DFT results

According to AM05, Ta2PdSb3 [P-4m2] has a density of states within about 0.2 eV of the Fermi level of 0.652 states/eV per atom.
At the HSE06 level, trigonal WMoSi$_2$C$_4$ [P3m1, No. 156] shows a density of states within about 0.2 eV of the Fermi level of 0.267 states/eV per atom.
According to GGA-PBEsol, VAg3 [Pm-3m] has a density of states within about 0.2 eV of the Fermi level of 0.703 states/eV per atom, a mean Fermi velocity of 3.575 10⁵ m/s, a spin polarisation near the Fermi level of 30.54 % and a largest spin moment on one atom of 2.753 μB.
At the r2SCAN+rVV10 level, orthorhombic GeNb$_3$C$_3$Sn [Pmm2, No. 25] (biaxially strained by +1.5% in the (001) plane) shows a density of states within about 0.2 eV of the Fermi level of 0.464 states/eV per atom, an energy relative to the unstrained cell of 2.836 meV/atom and a mean in-plane stress, positive in tension of 1.714 GPa.
At the TM level, trigonal Pd$_2$In$_3$ [P$\bar{3}$m1, No. 164] (under uniaxial strain of -1.2% in the [0001] direction) shows a density of states within about 0.2 eV of the Fermi level of 0.297 states/eV per atom, an energy relative to the unstrained cell of 1.787 meV/atom and a uniaxial stress, positive in tension of -1.774 GPa.
At the r²SCAN level, tetragonal Lu$_4$Ir$_2$AgAuC$_2$ [I4/mmm, No. 139] ([100], [001] shear strain component = +2.25%) shows a density of states within about 0.2 eV of the Fermi level of 0.244 states/eV per atom, an energy relative to the unstrained cell of 1.350 meV/atom and a shear stress of 1.061 GPa.
At the HSE06 level, tetragonal CdPdAu$_6$ [I4/mmm, No. 139] (under an applied pressure of 4 GPa) (remark: doubtful) shows a density of states within about 0.2 eV of the Fermi level of 0.274 states/eV per atom.
According to GGA-PBEsol, hcp rhodium [P6$_3$/mmc, No. 194] has a density of states within about 0.2 eV of the Fermi level of 1.631 states/eV per atom, a Drude plasma energy (mean over directions) of 8.470 eV, a Drude plasma energy (in the basal plane) of 7.930 eV, a Drude plasma energy (along c) of 9.457 eV, a resistivity times mean free path, ρλ (mean over directions) of 3.665 10⁻¹⁶ Ω m² and a resistivity times mean free path, ρλ (in the basal plane) of 4.513 10⁻¹⁶ Ω m². As measured, Rh (Fm-3m) has a plasma energy of 5.19 eV (from infrared Drude fit, optical), a plasma energy of 4.16 eV (from infrared Drude fit, optical) and a product of resistivity and mean free path of 4.5 10⁻¹⁶ Ω m² (film, by Fuchs' model, Fuchs-Sondheimer fit of resistivity against thickness).
At the LDA level, monoclinic Ti$_2$TaGe$_3$ [P2/m, No. 10] shows a density of states within about 0.2 eV of the Fermi level of 0.736 states/eV per atom.
At the HSE06 level, orthorhombic TiNb$_3$B$_4$ [Pmm2, No. 25] shows a density of states within about 0.2 eV of the Fermi level of 0.233 states/eV per atom, a shear modulus (Hill average) of 222.2 GPa, a Young's modulus (Hill average) of 523.7 GPa, a Poisson's ratio (Hill average) of 0.179, a longitudinal speed of sound in a polycrystal of 9.042 km/s and a transverse speed of sound in a polycrystal of 5.656 km/s.
According to vdW-DF2, TaMo2W3 [P4/mmm] (on the lattice of TaNb2W3) has a density of states within about 0.2 eV of the Fermi level of 0.502 states/eV per atom.
At the r²SCAN level, tetragonal In$_4$LaCd [P4/mmm, No. 123] shows a density of states within about 0.2 eV of the Fermi level of 0.566 states/eV per atom.
According to HSE06, trigonal Ni$_2$AlSi$_2$ [P$\bar{3}$m1, No. 164] has a density of states within about 0.2 eV of the Fermi level of 0.199 states/eV per atom, a shear modulus (Hill average) of 65.54 GPa, a Young's modulus (Hill average) of 174.1 GPa, an elastic constant C11 of 271.8 GPa, an elastic constant C12 of 128.3 GPa and an elastic constant C13 of 97.61 GPa.
At the LDA (VWN) level, MnCo [Pmma] (at 2 GPa) shows a density of states within about 0.2 eV of the Fermi level of 0.976 states/eV per atom and a mean Fermi velocity of 2.823 10⁵ m/s.
According to HSE06, δ-WN [P-6m2] has a density of states within about 0.2 eV of the Fermi level of 0.425 states/eV per atom and a mean Fermi velocity of 8.492 10⁵ m/s.
At the GGA-PBEsol level, HfNb3C2P2 [P3m1] shows a density of states within about 0.2 eV of the Fermi level of 0.244 states/eV per atom, a shear modulus (Hill average) of 151.0 GPa, a Young's modulus (Hill average) of 371.8 GPa, an elastic constant C11 of 381.5 GPa, an elastic constant C12 of 121.5 GPa and an elastic constant C13 of 167.2 GPa.
According to HISS, TaNi6Sn [P4/mmm] has a density of states within about 0.2 eV of the Fermi level of 0.400 states/eV per atom.
At the vdW-DF level, hexagonal La$_2$Cu$_2$GeSn [P$\bar{6}$m2, No. 187] shows a density of states within about 0.2 eV of the Fermi level of 0.470 states/eV per atom.
At the GGA-PBEsol level, orthorhombic copper germanide (biaxially strained by +2% in the (010) plane) shows a density of states within about 0.2 eV of the Fermi level of 0.281 states/eV per atom and a mean in-plane stress, positive in tension of 3.679 GPa.
According to LDA, monoclinic VNi [P2$_1$/m, No. 11] (under uniaxial strain of +0.8% in the [010] direction) has a density of states within about 0.2 eV of the Fermi level of 1.247 states/eV per atom, a mean Fermi velocity of 2.484 10⁵ m/s, an energy relative to the unstrained cell of 0.748 meV/atom and a uniaxial stress, positive in tension of 2.548 GPa.
At the GGA-PBEsol level, tetragonal TaZnBi [I4/mmm, No. 139] shows a density of states within about 0.2 eV of the Fermi level of 0.331 states/eV per atom, a shear modulus (Hill average) of 35.77 GPa, a Young's modulus (Hill average) of 94.57 GPa, an elastic constant C11 of 131.7 GPa, an elastic constant C12 of 103.2 GPa and an elastic constant C13 of 61.44 GPa.
At the HISS level, rhombohedral dimolybdenum nitride [R$\bar{3}$m, No. 166] shows a density of states within about 0.2 eV of the Fermi level of 0.390 states/eV per atom and a mean Fermi velocity of 4.913 10⁵ m/s.
At the HSE06 level, Nb5MoSn2 [P-4m2] shows a density of states within about 0.2 eV of the Fermi level of 0.814 states/eV per atom.
According to BLYP, Mn3FeNi2 [P4/mmm] (+3% biaxial strain in the (110) plane) (remark: doubtful: the cells may be in different spin or electronic states, so their differences needn't come from the stated change) has a density of states within about 0.2 eV of the Fermi level of 1.103 states/eV per atom, a spin polarisation near the Fermi level of -9.84 % and a largest spin moment on one atom of 3.496 μB.
According to r²SCAN, cubic Ba$_2$AuCu [Fm$\bar{3}$m, No. 225] has a density of states within about 0.2 eV of the Fermi level of 0.882 states/eV per atom, a Drude plasma energy (mean over directions) of 5.145 eV and a resistivity times mean free path, ρλ (mean over directions) of 11.62 10⁻¹⁶ Ω m².
According to optB88-vdW, CaAg3Ga2 [Cmmm] (+1% biaxial strain in the (001) plane) has a density of states within about 0.2 eV of the Fermi level of 0.362 states/eV per atom.
According to r²SCAN, NbRh2Cu [P4/mmm] has a density of states within about 0.2 eV of the Fermi level of 0.233 states/eV per atom and a mean Fermi velocity of 5.133 10⁵ m/s.
According to HSE06, TaNb2MoP4 [P3m1] has a density of states within about 0.2 eV of the Fermi level of 0.266 states/eV per atom.
According to AM05, Au2CrO2 [P-3m1] (remark: doubtful) has a density of states within about 0.2 eV of the Fermi level of 0.500 states/eV per atom.
At the TM level, tetragonal NiCu$_2$Pt [P4/mmm, No. 123] shows a density of states within about 0.2 eV of the Fermi level of 1.192 states/eV per atom and a mean Fermi velocity of 2.828 10⁵ m/s.
At the HSE06 level, tetragonal W$_8$Hg [I4/mmm, No. 139] (under uniaxial strain of +3.6% in the [001] direction) shows a density of states within about 0.2 eV of the Fermi level of 0.563 states/eV per atom, an energy relative to the unstrained cell of 21.41 meV/atom and a uniaxial stress, positive in tension of 11.58 GPa.
According to r²SCAN, CaIr2SiGe [I4mm] (-1% biaxial strain in the (100) plane) has a density of states within about 0.2 eV of the Fermi level of 0.254 states/eV per atom, an energy relative to the unstrained cell of 2.905 meV/atom and a mean in-plane stress, positive in tension of -2.767 GPa.